At the r2SCAN+D3(BJ) level, Ca1 Mn2 O8 [P-3m1] shows a formation energy from the elements of -1.65 eV per atom. According to PBEsol+DMFT, Al6 Ta1 Ti1 [P4/mmm] has a largest screened d-shell local moment in the paramagnetic phase of 0.127 μ_B, a maximum short-time (τ = 0) d-shell moment of 1.660 μ_B and a quasiparticle mass enhancement 1/Z of 1.081. According to PET-MAD-S 1.6 (machine-learned potential), ordered Cd0.75Hg0.25Te [R3m] (at 0.5 GPa) has a lowest Γ-point phonon frequency excluding acoustic modes (imaginary reported as negative) of 12.10 cm-1. According to DFT-PBEsol, Ba2 La1 O6 Ru1 [P-1] (-0.5% biaxial strain in the (100) plane) (remark: not the ground state) has a lowest Γ-point phonon frequency excluding acoustic modes (imaginary reported as negative) of 38.56 cm-1. In experiments on Br1 Cs1 (Pm-3m), the highest zone-centre phonon is 76.39 cm⁻¹ (measured phonon dispersion). At the DFT (LDA) level, Br1 Cs1 [P63/mmc] (remark: without LO-TO splitting) shows a maximum zone-center phonon frequency (no LO-TO splitting) of 94 cm-1. According to DFT (r2SCAN), Hf1 Pd1 Pt1 Zn1 [I-4m2] has an electron-phonon resistivity at 300 K of 40.3 μΩ cm. According to hybrid DFT (HSE06), Cu2SOH2 [Pmn21] has a calculated energy gap of 2.40 eV. At the PET-MAD-S 1.6 (machine-learned potential) level, Ge1 Li2 S1 Se2 [Imm2] shows a lowest Γ-point phonon frequency excluding acoustic modes (imaginary reported as negative) of 48.44 cm-1.